DFT results

Task: estimate the r2SCAN+rVV10 result for InRh2Te (P21/c).
Answer: volume 18.6 Å³ per atom

As measured, SiB3 (Imma) has a band gap of 2.0 eV (diffuse reflectance).
Q: What does HSE06 give for beta-SiB3?
A: The calculated least direct gap is 2.22 eV.

Q: What does PBEsol+DMFT at 600 K, paramagnetic give for A-site-ordered perovskite Cr4Cu3YO12?
A: The largest instantaneous local moment along one axis by DMFT is 2.61 μB, the paramagnet's largest lasting local moment along one axis by DMFT is 2.24 μB and the gap of the paramagnet by DMFT is 0.0 eV.

Task: estimate the r²SCAN result for CaB2C6 (P6/mmm).
Answer: volume 11.5 Å³ per atom

Q: What does r2SCAN+rVV10 give for Ga2SnGeSe6 (Fdd2)?
A: The shear modulus is 12 GPa and the Young's modulus is 30 GPa.

Task: estimate the vdW-DF-cx result for IrSbSe4 (Pnma).
Answer: volume 22.7 Å³ per atom

Q: What does r²SCAN give for Zn4Fe3 (I4/mmm)?
A: The largest atomic moment is 2.84 μB, the magnetisation is 1.03 T, the size of the spin polarisation at Fermi level is 50 % and the lead of parallel spins over the best other order is 11 meV per magnetic atom.

Task: estimate the r2SCAN+rVV10 result for Sn2H3CPO3Cl2 (P-1).
Answer: formation energy -1.23 eV per atom

Q: What does a fit to the RPA's screening (on r2SCAN's bands) give for K2NaInSb2 (Cmce)?
A: The inverse range of the screening is 1.06 Å⁻¹.

Q: What does r²SCAN give for AlCuHo (P-62m)?
A: The formation energy is -0.51 eV per atom.

Q: What does r²SCAN give for the (311) Al2HgS4 surface (Fd-3m)?
A: The surface energy is 0.51 J/m².

As measured, Zr2Nd2O7 (Fd-3m) has a density of 6.34 g/cm³.
Q: What does r²SCAN give for Zr2Nd2O7 (Fd-3m)?
A: The density is 6.31 g/cm³ and the energy above competing phases is -27 meV/atom.

Q: What does derived from diffusion Monte Carlo on cohesion (with LDA's fixed nodes) and from the RPA on formation and cohesion (on r2SCAN's orbitals) give for BeSrF4 (P21/c)?
A: The shortfall of the RPA's cohesive energy is 0.28 eV per atom.

Task: estimate the r²SCAN result for MnZrSi2 (Pbam).
Answer: net magnetic moment 0.00 μB per atom

Task: estimate the r²SCAN result for AlCo3Fe2 (P-3m1).
Answer: shear modulus 122 GPa and Young's modulus 307 GPa

Experiment gives WMnBa2O6 (Fm-3m) an ordered moment of 4.5 μB (for Mn, give or take 0.1, at 2 K, by neutron diffraction, on a powder).
Task: estimate the HSE06 result for double perovskite WMnBa2O6 (Fm-3m).
Answer: largest atomic moment 4.25 μB, magnetisation 0.00 T and lead of parallel spins over the best other order -8 meV per magnetic atom